Calculated properties

| formula | space group | system | theory | volume per atom [A^3/atom] | observed |
|---|---|---|---|---|---|
| AlIr | P213, no. 198 | - | r2SCAN | 14 | - |
| Mg3Be8Al6GeSiN16 | P3m1 | - | r2SCAN | 9 | - |
| Cu2Si2O5 | P2/c, no. 13 | - | r²SCAN+U+rVV10 | 14 | - |
| Mo3SiAs3 | P63/m, no. 176 | - | r²SCAN+rVV10 | 19 | - |
| lithium bismuthate (LiBiO3) | R-3, no. 148 | - | r²SCAN+rVV10 | 12 | - |
| Ge2Ta4N3 | P-6m2 | - | r2SCAN | 13 | - |
| Ni2CoGeAs | Pnma, no. 62 | - | r2SCAN | 13 | - |
| SnZrN2 | R3m, no. 160 | - | HSE06 | 17 | - |
| AlLa5BaO2Te | P4/mmm, no. 123 | - | r²SCAN+rVV10 | 26 | - |
| Bi6Sr13O4 | P4/mmm, no. 123 | - | r2SCAN | 31 | - |
| Ta3GaAg3KO12 | P21/m, no. 11 | - | PBEsol | 12 | - |
| Ruddlesden–Popper SnCs2I2Cl2 | - | - | r²SCAN+rVV10 | 41 | - |
| Pb2Sr2TeSe3 | I4/mmm, no. 139 | - | r²SCAN+rVV10 | 31 | - |
| Sn2SbTe | R-3m | - | r²SCAN+rVV10 | 30 | - |
| GaZrSc2 | P-3m1, no. 164 | - | r2SCAN | 21 | - |
| Mo2SiO6 | Pbcn, no. 60 | nonmagnetic calculation | r2SCAN | 10 | - |
| SnAlCuS4 | I-4, no. 82 | - | r2SCAN | 22 | - |
| Mg3Se2S | P-3m1 | - | r²SCAN+rVV10 | 19 | - |
| GaCu6Ge | P-6m2, no. 187 | - | r2SCAN | 12 | - |
| D019 Ti3Ga | P63/mmc | - | r2SCAN | 16 | volume 16.54 Å³/atom (diffraction) |
| CsSc3O2N2 | P21/m | - | r²SCAN+rVV10 | 16 | - |
| LiCuIn2S4 | I-4 | - | r²SCAN+rVV10 | 22 | - |
| GaZnCo | P4/nmm, no. 129 | - | r2SCAN | 13 | - |
| Na3CdOF3 | P4/mmm | - | r²SCAN+rVV10 | 12 | - |